HSE06 hybrid DFT predicts that monoclinic AuLi15Lu16O32 (Cm) has a volume of 12 Å³/atom.
r2SCAN meta-GGA gives orthorhombic Cd4KTl (Cmcm) (without spin polarization) a volume of 29 Å³/atom.
r2SCAN meta-GGA gives hexagonal Al2Ba3Ga3Si (P-6m2) a volume of 29 Å³/atom.
r2SCAN meta-GGA gives trigonal BKO4Ti (P3) a volume of 13 Å³/atom.
r2SCAN meta-GGA predicts that LuAg2Al (Fm-3m) has a volume of 19 Å³/atom.
r2SCAN meta-GGA predicts that LiNiRhGa4 (P4/mmm) has a volume of 14 Å³/atom.
r²SCAN+rVV10 gives LaTeF (P4/nmm) a volume of 23 Å³/atom.
r2SCAN meta-GGA gives tetragonal Fe2PtSn (I4/mmm) a volume of 15 Å³/atom.
r²SCAN+D4 predicts that monoclinic ITeY (C2/m) has a volume of 39 Å³/atom.
r²SCAN+U predicts that trigonal F6MnPd2 (P312) has a volume of 13 Å³/atom.
Measurements on CMnO3 (R-3c) find a volume of 10.29 Å³/atom (295 K, diffraction). r²SCAN+U gives rhombohedral CMnO3 (R32) a volume of 11 Å³/atom.
r²SCAN+rVV10 gives orthorhombic Ni3Rb2S4 (Fmmm) a volume of 22 Å³/atom.